{"compound": "BeSiP2", "space_group": "P-4m2", "system": "temperature: 300", "method": "Boltzmann equation in r2SCAN", "κ_l,avg at T = 300 K (r²SCAN) [W m⁻¹ K⁻¹]": 144.8, "worst-direction phonon thermal conductivity k_ph at 300 K (Boltzmann transport, r2SCAN) [W m⁻¹ K⁻¹]": 115.27, "max-to-min anisotropy ratio of the phonon thermal conductivity at 300 K from r²SCAN BTE calculations": 1.38, "average frequency-normalised phonon linewidth at 300 K (Boltzmann transport, r2SCAN) [%]": 0.23, "fractional contribution of intermode tunnelling to κ_ph at T = 300 K from the phonon Boltzmann equation in r2SCAN [%]": 0.04}
{"compound": "NiSnO3", "space_group": "R-3", "system": "(10-14) surface", "method": "r2SCAN+U", "surface energy γ [J m-2]": 1.26}
{"compound": "rhombohedral NaBiFeTaO6", "space_group": "R3, No. 146", "method": "r2SCAN+U, with HSE06's ε∞", "maximum phonon frequency ω_max at Γ (with NAC) [1/cm]": 810}
{"compound": "MgZn3O4", "space_group": "P3m1", "experiment": "Mg0.25Zn0.75O (alloy, wurtzite, P63mc): band gap = 3.8 eV (film, 300 K, optical absorption)", "method": "r2SCAN", "calculated E_gap [eV]": 1.68}
{"compound": "monoclinic Ag2Te17(110)", "space_group": "C2, No. 5", "method": "r2SCAN+rVV10", "surface energy γ [J m-2]": 0.27}
{"compound": "orthorhombic SiAs2", "space_group": "Pbam, No. 55", "method": "perturbation theory (r2SCAN)", "ε_inf specified in the AMSET settings": 10.3}
{"compound": "orthorhombic ordered Hf0.75Zr0.25O2", "space_group": "Pnnn, No. 48", "method": "HSE06", "calculated E_gap [eV]": 6.12}
{"compound": "tetragonal Zr2O3", "space_group": "P-4m2, No. 115", "method": "anisotropic Eliashberg theory in r2SCAN", "T_c (anisotropic Eliashberg, r2SCAN) [K]": 0.3}
{"compound": "tetragonal Ba12Hf6Zr5TiO36", "space_group": "P4/mmm, No. 123", "method": "r2SCAN", "high-frequency relative permittivity": 4.51, "minimum optical vibrational frequency [1/cm]": -77, "maximum phonon frequency ω_max at Γ (with NAC) [1/cm]": 810}
{"compound": "CaTi2Ge2O9", "space_group": "R-3c", "method": "PBEsol", "B_0 [GPa]": 135}
{"compound": "rhombohedral FeAlF6", "space_group": "R-3, No. 148", "system": "temperature: 300", "method": "Boltzmann equation in the hybrid HSE06", "remark": "without scattering by spins", "average lattice thermal conductivity at 300 K from the Boltzmann transport equation (HSE06) [W m⁻¹ K⁻¹]": 6.74, "smallest principal value of the HSE06 BTE lattice thermal conductivity tensor at 300 K [W m⁻¹ K⁻¹]": 6.30, "ratio of κ_L along the most conductive direction to that along the least conductive at 300 K (Boltzmann transport, HSE06)": 1.21}
{"compound": "monoclinic AgAlTeS", "space_group": "Cc, No. 9", "method": "r2SCAN+rVV10", "energy separation to the next conduction band at the CBM [eV]": 0.46, "minimum splitting between the top two valence bands near the VBM [eV]": 0.33, "m_h* along the lightest direction [m_0]": 0.34, "m_h* along the heaviest direction [m_0]": 1.57, "depth of the highest opposite-spin valence state below the valence band maximum [eV]": 0.00, "separation ΔE between the top valence band and the next lower band at the hole band edge [eV]": 0.42}
{"compound": "In4O6F", "space_group": "P-43m", "system": "(110) surface", "method": "r2SCAN+rVV10", "surface energy γ [J m-2]": 0.35}
{"compound": "orthorhombic MnPdO4", "space_group": "Fdd2, No. 43", "method": "r2SCAN+U", "FM stabilisation energy against the most favourable competing order [meV per magnetic atom]": -9}
{"compound": "monoclinic Li2NiGeO4", "space_group": "C2/m, No. 12", "system": "temperature: 300", "method": "Boltzmann equation in the hybrid HSE06", "phonon ⟨Γ/ω⟩ at 300 K (HSE06, BTE) [%]": 2.56, "HSE06 BTE fraction of phonon thermal conductivity arising from intermode tunneling at 300 K [%]": 4.22}
{"compound": "trigonal La8Ac3TlPo12", "space_group": "P-3m1, No. 164", "method": "r2SCAN", "D_calc [g/cm³]": 8.19, "energy relative to the most stable decomposition products [meV atom⁻¹]": 71, "crystal binding energy relative to isolated atoms [eV atom⁻¹]": 4.33, "electronic DOS g(E_F) [per eV per atom]": 0.65}